Computed values

Mg2TiIr5B2 (space group P4/mbm), Ta substituting for Ti, 1 of 4 replaced
functional: optB88-vdW
density of electronic states g(E) within roughly 0.4 eV on either side of the Fermi level: 0.210 states/eV per atom

orthorhombic BaSi2 (space group Pnma), Ti substituting for Ba (9-fold site), 1 in 8
functional: r²SCAN+D3(BJ)
total magnetization of the cell: 2 μB
largest on-site spin moment: 1.609 μB

Mg6Si2N (space group Fm-3m), Sn substituting for Mg, 1 of 48 replaced
functional: r2SCAN
remark: doubtful
substitution energy E_sub: 1.08 eV

CaMgPt2Al (100) surface (space group I-4m2), 10.2 Å thin film
functional: PBEsol
remark: doubtful
density of electronic states g(E) within roughly 0.2 eV on either side of the Fermi level: 0.400 states/eV per atom

Sr5Pd2Sn (space group Fmmm), neutral Sn-on-Pd antisite, 32-atom cell, from the pure elements
functional: rev-vdW-DF2
remark: doubtful: it includes the strain energy of another functional's geometry
ΔEf: -0.04 eV

Ru4RhAl5, film, in (110) orientation,, ~9 Å thick ({310} of the parent cubic lattice), outermost Al replaced by Pt
functional: vdW-DF3-opt1
density of electronic states g(E) within roughly 0.2 eV on either side of the Fermi level: 1.020 states/eV per atom

Ti6NbBi (space group Amm2), neutral vacant Ti site (site 2 of 4), calculated in a cell of 32 atoms
functional: PBEsol
density of electronic states g(E) within roughly 0.4 eV on either side of the Fermi level: 1.221 states/eV per atom

RuPt4NiSi4 (space group Pm)
functional: r²SCAN+rVV10
density of electronic states g(E) within roughly 0.4 eV on either side of the Fermi level: 0.403 states/eV per atom

Ca2ZnO3 (space group Immm), neutral Ca-on-Zn antisite, calculated in a cell of 30 atoms
functional: HSE06
average outward displacement of the defect's nearest neighbors: 0.079 Å
largest atomic shift in the host crystal: 0.215 Å

ordered LiHf0.75Ti0.25RhPb (space group P-43m)
functional: PBEsol
atomic volume: 16.5 Å^3/atom

BaSr2Ga2Si2, film, in (010) orientation,, with a thickness of about 12 Å, orientation given in the ordered crystal's own axes
functional: rev-vdW-DF2
density of electronic states g(E) within roughly 0.2 eV on either side of the Fermi level: 0.563 states/eV per atom

Sr2InSbO6 (space group P2_1/c), neutral vacant In site, 40-atom supercell, referenced to the pure elements
functional: HSE06
remark: doubtful: it includes the strain energy of another functional's geometry
ΔEf: 9.82 eV

Hf2PtSe4Te2, neutral Te-on-Se antisite (site 2 of 4) in a sheet, calculated in a cell of 27 atoms
functional: LDA
electron affinity χ: 4.81 eV

CaMgPt2Al2 (10-10) surface (space group P-3m1), 11.4 Å thin film
functional: LDA
work function: 4.53 eV

ScTiHf2Pd12 (space group I4/mmm)
functional: SevenNet-0 (machine-learned potential)
S-wave velocity of the polycrystalline material: 1.971 km/s
elastic Debye temperature θD: 263.2 K

Ta2Rh3 (space group Fdd2)
functional: r²SCAN+D3(BJ)
density of electronic states g(E) within roughly 0.4 eV on either side of the Fermi level: 0.605 states/eV per atom

CdCN2 (space group R-3m), Au substituting for Cd, 1 in 8
functional: r2SCAN
cell parameter a: 3.544 Å
c lattice constant: 14.55 Å
average nearest-neighbor distance at the 6-coordinate dopant site: 2.442 Å
relative change in volume per atom: 0.360 %

AgIn5 (space group I4/mcm)
functional: r2SCAN
density of electronic states g(E) within roughly 0.4 eV on either side of the Fermi level: 0.376 states/eV per atom

Cu2Pd8Pt (space group C2/m)
functional: r2SCAN
atomic volume: 14.4 Å^3/atom

NdOBr (space group P4/nmm)
functional: r2SCAN
atomic volume: 21.6 Å^3/atom
lab value: volume = 20.49 Å³/atom (diffraction)

Co2PtNi2 (110) surface (space group I4/mmm), 5.5 Å thin film
functional: HSE06
remark: doubtful: it includes the strain energy of another functional's geometry
γ_surf: 1.34 J/m²

Ca2PbI6 (space group P-31m), isolated sheet, 1 ML
functional: vdW-DF3-opt1
electron affinity χ: 3.17 eV

VPd (space group P4/mmm)
functional: LDA
remark: doubtful: it includes the strain energy of another functional's geometry
ΔHf: -0.22 eV per atom

Co (space group Fm-3m), (111) surface, 10.0 Å film
functional: TM
net magnetization: 1.73 Bohr magnetons per atom

BaScO3 (space group Pm-3m), Hf substituting for Sc, 1 in 8
functional: HSE06
density of electronic states g(E) within roughly 0.4 eV on either side of the Fermi level: 0.740 states/eV per atom

BaPd2SnSb (space group P4/nmm), (100) surface, 9.3 Å film
functional: r2SCAN
average nearest-neighbor distance ⟨dNN⟩: 2.788 Å
slab thickness between the outermost nuclei: 7.434 Å
minimum atomic pair distance r_min: 2.627 Å

Ir2Rh (space group P-3m1), (0001) surface, 6.6 Å film
functional: r2SCAN
γ_surf: 2.46 J/m²

MgAcReO6 (space group P312), neutral Re interstitial, 27-atom cell
functional: HSE06
remark: doubtful
calculated largest energy gap near the Fermi level: 1.274 eV

ordered Mg0.5Cd0.5Se0.75Te0.25 (space group R3m), neutral Te-on-Cd antisite (next to 1 Se and 3 Te), calculated in a cell of 32 atoms
functional: HISS
calculated largest energy gap near the Fermi level: 1.540 eV
calculated occupied-unoccupied gap: 1.540 eV

Ti2CSn (space group C2/m)
functional: HSE06
elastic Debye temperature θD: 445.6 K

K2NaZnF6 (space group I4/m), Al substituting for Zn, 1 of 4 replaced
functional: r2SCAN
substitution energy E_sub: -8.35 eV

Ir5In3 (space group Cmmm)
functional: HSE06
ΔHf: -0.04 eV per atom